Simulation summary

At the DFT (LDA) level, RbNaPb2Cl6 (P4/mmm) (at 1.5 GPa) shows a cell parameter a of 5.401 Å, a unit-cell edge length c of 10.84 Å, a D_calc of 3.864 g/cc, a mean nearest-neighbor separation of 2.919 Å, a d_min(Cl–first shell) of 2.694 Å and a longest Cl–neighbour distance in the first coordination sphere of 2.725 Å. At the DFT (PBE) level, Pr2CrIr5C2 (P4/mbm, tetragonal) shows a cell parameter a of 9.581 Å and a unit-cell edge length c of 3.336 Å. At the PBE+U level, TlFeHfF7 (Cmcm, orthorhombic) shows a cell parameter a of 6.632 Å, a lattice parameter b of 11.16 Å and a unit-cell edge length c of 8.297 Å. According to DFT (LDA), BaSrHfTiO6 (Pmm2) has a cell parameter a of 5.626 Å, a lattice parameter b of 5.630 Å, a unit-cell edge length c of 4.056 Å, a D_calc of 7.074 g/cc, a mean nearest-neighbor separation of 2.095 Å and a d_min(Hf–first shell) of 2.011 Å. According to DFT (PBE), MnZnOS (P3m1, trigonal) has a cell parameter a of 3.648 Å, a unit-cell edge length c of 5.817 Å, a D_calc of 4.169 g/cc, a mean nearest-neighbor separation of 2.114 Å, a d_min(Mn–first shell) of 2.155 Å and a longest Mn–neighbour distance in the first coordination sphere of 2.155 Å. At the DFT (PBEsol) level, CoAl (P6_3/mmc, hexagonal) (FM) shows a cell parameter a of 2.683 Å, a unit-cell edge length c of 7.689 Å, a D_calc of 5.952 g/cc and a mean nearest-neighbor separation of 2.469 Å. Measurements on Co0.4989Al0.4989 (alloy, B2, Pm-3m) find a density of 6000 kg/m³ (polycrystal). At the r²SCAN+D3(BJ) level, PtTe2 (P-3m1, trigonal) (uniaxial strain ∥ [0001]: +3%) shows a cell parameter a of 4.024 Å, a unit-cell edge length c of 5.401 Å, a D_calc of 9.870 g/cc, a mean nearest-neighbor separation of 2.698 Å, a d_min(Pt–first shell) of 2.698 Å and a longest Pt–neighbour distance in the first coordination sphere of 2.698 Å. As measured, unstrained PtTe2 (moncheite, P-3m1) has a density of 10.16 g/cm³. As measured, unstrained PtTe2 (trigonal 1T, P-3m1) has a = 4.026, c = 5.223 Å (single crystal, single-crystal X-ray diffraction). According to PBE+U, Eu2Bi2O5 (P2_1/c, monoclinic) has a cell parameter a of 7.309 Å, a lattice parameter b of 7.049 Å, a unit-cell edge length c of 6.399 Å and an angle β between the conventional lattice vectors a and c of 103.6 deg. According to r²SCAN+D3(BJ), Bi4SeS (P-3m1) has a cell parameter a of 4.162 Å, a unit-cell edge length c of 23.96 Å, a D_calc of 8.746 g/cc and a mean nearest-neighbor separation of 2.964 Å. At the rev-vdW-DF2 level, Pb2SeTe (C2/m) shows a cell parameter a of 12.38 Å, a lattice parameter b of 4.400 Å, a unit-cell edge length c of 9.214 Å, a D_calc of 8.221 g/cc, a mean nearest-neighbor separation of 2.949 Å and an angle β between the conventional lattice vectors a and c of 90.71 deg. According to DFT (r2SCAN), Na2TaNbO6 (R3, rhombohedral) (-1% isotropic strain within the (0001) plane) has a cell parameter a of 5.426 Å, a unit-cell edge length c of 13.80 Å, a D_calc of 5.886 g/cc, a mean nearest-neighbor separation of 1.995 Å, a d_min(Na–first shell) of 2.339 Å and a longest Na–neighbour distance in the first coordination sphere of 2.528 Å. According to DFT (PBEsol), AuIn3 (C2/m, monoclinic) has a cell parameter a of 6.164 Å, a lattice parameter b of 3.559 Å, a unit-cell edge length c of 8.796 Å, a D_calc of 9.632 g/cc, a mean nearest-neighbor separation of 2.872 Å and an angle β between the conventional lattice vectors a and c of 104.6 deg. According to DFT (r2SCAN), AcN (P6_3mc, hexagonal) has a cell parameter a of 4.287 Å, a unit-cell edge length c of 6.272 Å, a D_calc of 8.019 g/cc, a mean nearest-neighbor separation of 2.543 Å, a d_min(N–first shell) of 2.543 Å and a longest N–neighbour distance in the first coordination sphere of 2.551 Å. According to PBE+D3(BJ), Ge2CO2 (I-4m2, tetragonal) (+0.5% isotropic strain within the (001) plane) has a cell parameter a of 3.146 Å, a unit-cell edge length c of 12.31 Å, a D_calc of 5.158 g/cc, a mean nearest-neighbor separation of 1.849 Å, a d_min(Ge–first shell) of 1.826 Å and a longest Ge–neighbour distance in the first coordination sphere of 1.944 Å. According to DFT (PBE), Ga3InO6 (Cm, monoclinic) (pressure: 4 GPa) has a cell parameter a of 11.36 Å, a lattice parameter b of 3.129 Å, a unit-cell edge length c of 6.552 Å, a D_calc of 6.226 g/cc, a mean nearest-neighbor separation of 1.922 Å and a mean In-site bond distance (CN = 4) of 2.088 Å. According to DFT (PBEsol), Fe7Co4Ni3 (Pm, monoclinic) has a cell parameter a of 5.596 Å, a lattice parameter b of 3.444 Å, a unit-cell edge length c of 7.927 Å, a D_calc of 8.814 g/cc, a mean nearest-neighbor separation of 2.461 Å and an angle β between the conventional lattice vectors a and c of 98.12 deg. According to DFT (r2SCAN), spinel Y2CdS4 has a cell parameter a of 11.25 Å, a D_calc of 3.905 g/cc, a mean nearest-neighbor separation of 2.617 Å, a d_min(S–first shell) of 2.569 Å and a longest S–neighbour distance in the first coordination sphere of 2.737 Å. When it is measured, a = 11.172 Å (spinel) and the density is 3.94 g/cm³ (spinel, calculated from X-ray cell). According to DFT (PBE), MgCoAu (Amm2, orthorhombic) (pressure: 10 GPa) has a cell parameter a of 4.249 Å, a lattice parameter b of 8.344 Å, a unit-cell edge length c of 4.893 Å, a D_calc of 10.73 g/cc, a mean nearest-neighbor separation of 2.561 Å and a d_min(Mg–first shell) of 2.612 Å. According to DFT (PBE), MgZnO2 (R3m) has a cell parameter a of 3.268 Å, a unit-cell edge length c of 31.91 Å, a D_calc of 4.108 g/cc and a mean nearest-neighbor separation of 1.995 Å. At the DFT (PBE) level, In5AlN3As3 (Cm) (+1.5% uniaxial strain along [010]) shows a cell parameter a of 14.70 Å, a lattice parameter b of 3.973 Å, a unit-cell edge length c of 8.848 Å, a D_calc of 5.769 g/cc, a mean nearest-neighbor separation of 2.233 Å and a d_min(Al–first shell) of 1.898 Å. At the DFT (r2SCAN) level, Ba3Ti2ZrO9 (Cmmm, orthorhombic) (-2.4% isotropic strain within the (001) plane) shows a cell parameter a of 5.603 Å, a lattice parameter b of 16.80 Å, a unit-cell edge length c of 4.157 Å, a D_calc of 6.304 g/cc, a mean nearest-neighbor separation of 2.131 Å and a d_min(Ti–first shell) of 1.920 Å. At the DFT (PBEsol) level, Tl3Br2I (P-6m2, hexagonal) shows a cell parameter a of 4.542 Å, a unit-cell edge length c of 12.38 Å, a D_calc of 6.758 g/cc and a mean nearest-neighbor separation of 3.309 Å. According to DFT (PBE), L12 PtNi3 (Pm-3m) has a cell parameter a of 3.655 Å, a D_calc of 12.62 g/cc, a mean nearest-neighbor separation of 2.584 Å, a d_min(Ni–first shell) of 2.584 Å and a longest Ni–neighbour distance in the first coordination sphere of 2.584 Å. Experiment gives PtNi3 (Pm-3m) a = 3.67 Å (cP4). At the DFT (PBE) level, Mg4SeTe3 (P3m1) (+1% biaxial strain in the (0001) plane) shows a cell parameter a of 4.564 Å, a unit-cell edge length c of 14.55 Å, a D_calc of 3.535 g/cc, a mean nearest-neighbor separation of 2.737 Å, a d_min(Se–first shell) of 2.589 Å and a longest Se–neighbour distance in the first coordination sphere of 2.709 Å.